Computed values

face-centered cubic Pt by PBE => compression modulus 245 GPa [expt.: bulk modulus = 278 GPa]
NbHf₃O₈ [P2/m], +3% [010] uniaxial strain by r2SCAN => unit-cell parameter a 4.785 Å, unit cell dimension b 3.259 Å, unit-cell parameter c 9.546 Å, ρ 8.439 g/cm3, mean nearest-neighbour distance 2.055 Å, shortest Hf–X distance (X in the first shell) 2.052 Å
VGe₃ [Pm3̄n], -0.75% [111] uniaxial strain by PBEsol => DOS near EF (about ±0.2 eV) 0.551 states/eV per atom, largest local magnetic moment (spin contribution) 1.305 μ_B, ΔE vs. the undeformed cell -0.080 meV/atom, uniaxial normal stress (compression negative) 0.087 GPa
NdB6 [Pm-3m] by PBEsol => ρ 5.017 g/cm3, mean nearest-neighbour distance 1.835 Å, unit-cell parameter a 4.106 Å, mean distance d_avg of the 24 nearest atoms from the Nd site 3.016 Å [expt.: density = 4.93 g/cm³ (cubic, 298 K), a = 4.126 Å (CaB6 type, single crystal, X-ray diffraction)]
In₂NAs [P3m1] by PET-MAD-S 1.6 (machine-learned potential) => cell volume per atom 21.4 Å³ per atom
Na₄IrO₄ [I4/m] by r2SCAN => net magnetization 0.04 μB per atom
Ag₂BiSbO₆ [R3] by LDA (remark: doubtful: the average over energy may be far from the value at the Fermi level itself, and can even change the other way) => DOS near EF (about ±0.2 eV) 0.168 states/eV per atom
YGaInN₃ [P3m1] by PBEsol => static k value 87.9
La₂CuTiO₆ [Fm3̄m] by MACE-MPA-0 (machine-learned potential) => longitudinal wave velocity of the polycrystalline aggregate 6.175 km/s, polycrystalline shear wave velocity 2.774 km/s, Debye temperature derived from elastic moduli 403.9 K
wurtzite InAs, -1.5% isotropic strain within the (0001) plane by PBE => cell volume per atom 28.8 Å³ per atom [expt.: unstrained InAs (F-43m): volume = 27.79 Å³/atom (diffraction)]
ordered Cd₀.₅Zn₀.₅In₂O₄ [F4̄3m] by PBE => calculated lowest direct bandgap 1.210 eV
ordered Hg₀.₅Zn₀.₅S₀.₅Se₀.₅ [P3m1], +1.6% isotropic strain within the (0001) plane by PBEsol => calculated E_gap 0.00 eV
TaVNb2O10 [Cm] by HSE06 => calculated E_gap 2.27 eV
ordered Mg₀.₅Cd₀.₅S [R3m], +1% isotropic strain within the (0001) plane by PBEsol => relative change in the (0001) interplanar spacing -0.884 %
rock-salt ErS by WC (remark: not the ground state) => DOS near EF (about ±0.2 eV) 7.503 states/eV per atom, mean Fermi velocity ⟨vF⟩ 0.311 10⁵ m/s, spin polarization ratio near the Fermi energy -97.50 %, largest local magnetic moment (spin contribution) 2.290 μ_B
Hf2Zr2CN3 [R3m], +3% uniaxial strain along [0001] by LDA => calculated E_gap 0.00 eV